{"compound": "ScPb2TaO6", "space_group": "Pmm2", "system": "-3% uniaxial strain along [100]", "method": "SevenNet-0 (machine-learned potential)", "mean atomic volume [Å^3/atom]": 14.6}
{"compound": "Ba2PCl", "space_group": "R-3m", "system": "+4.5% uniaxial strain along [1-100]", "method": "DFT (LDA)", "mean atomic volume [Å^3/atom]": 33.0, "experiment": "unstrained Ba2PCl (R-3m): volume 35.15 Å³/atom (diffraction)"}
{"compound": "NaYbSe2", "space_group": "R-3m", "method": "PET-OMat-S (machine-learned potential)", "mean atomic volume [Å^3/atom]": 25.2, "experiment": "volume 24.67 Å³/atom (298 K, diffraction)"}
{"compound": "Ti4ZnGeC2", "space_group": "P-6m2", "method": "PET-MAD-S 1.6 (machine-learned potential)", "mean atomic volume [Å^3/atom]": 13.4}
{"compound": "MgCdSc4O8", "space_group": "F-43m", "method": "DFT (PBEsol)", "mean atomic volume [Å^3/atom]": 12.4}
{"compound": "Ru9Rh", "space_group": "P-6m2", "method": "DFT (PBEsol)", "mean atomic volume [Å^3/atom]": 13.3}
{"compound": "orthorhombic ZrHf4C2N3", "space_group": "Imm2", "system": "+3% biaxial strain in the (001) plane", "method": "DFT (PBE)", "mean atomic volume [Å^3/atom]": 12.7}
{"compound": "tetragonal Ni5PdCoFe7", "space_group": "P4mm", "system": "-1% biaxial strain in the (001) plane", "method": "MACE-MPA-0 (machine-learned potential)", "mean atomic volume [Å^3/atom]": 11.7}
{"compound": "Cd2Zn3S5", "space_group": "R3m", "system": "+1.2% biaxial strain in the (0001) plane", "method": "Stillinger-Weber (force field)", "mean atomic volume [Å^3/atom]": 22.0}
{"compound": "tetragonal Ba4RbSb3O", "space_group": "I4/mcm", "system": "-1% biaxial strain in the (001) plane", "method": "SevenNet-0 (machine-learned potential)", "mean atomic volume [Å^3/atom]": 37.9}
{"compound": "tetragonal ZnCu2O4", "space_group": "I41/a", "system": "+0.5% biaxial strain in the (110) plane", "method": "PET-OMAD-S (machine-learned potential)", "mean atomic volume [Å^3/atom]": 10.2}
{"compound": "trigonal Zn5MgO6", "space_group": "P-3m1", "method": "WC", "mean atomic volume [Å^3/atom]": 9.6}